With r²SCAN, we obtain for Sr2ScAlO6 (Fm-3m) a λe-ph of 0.205 and a mean free path le of conduction electrons at 300 K of 5.357 nm.
Calculations on BaSrMg (F-43m) with r²SCAN (remark: doubtful: two programs disagree under PBEsol) yield a λe-ph of 0.579.
In experiments on Nb (Im-3m) at ambient pressure, the volume is 18.56 Å³/atom (diffraction). Calculations on Nb (niobium metal) (Fddd) (under 9 GPa pressure) with MEAM (force field) (remark: doubtful: it relaxed to a cell whose proportions differ from the given one's by over 8%) yield a V/N of 17.2 Å3/atom.
With r²SCAN, we obtain for Sc2S2Te (P-3m1) a density of 4.078 g cm⁻³, a nearest-neighbor distance averaged over all atoms of 2.665 Å, an a of 4.228 Å, a c-axis lattice parameter of 7.407 Å and a mean Sc-site bond distance (CN = 4) of 2.576 Å.
Calculations on Na3TeF (Pm-3m) (under 2 GPa pressure) with HLE16 yield a calculated smallest valence-to-conduction band gap at the same k-point of 4.062 eV.
Experiment gives MgSiP2 (I-42d) a band gap of 2.34 eV (chalcopyrite, UV-vis-NIR transmittance). Calculations on chalcopyrite MgSiP2 (I-42d) with GLLB-SC yield a calculated electronic band gap of 2.47 eV.
With r²SCAN, we obtain for ZrIrAl (P63/mmc) a formation energy from the elements of -0.79 eV atom⁻¹.
Calculations on ZnSiSO2 (Pmc21) (at 4 GPa) with HISS yield a calculated electronic band gap of 3.34 eV.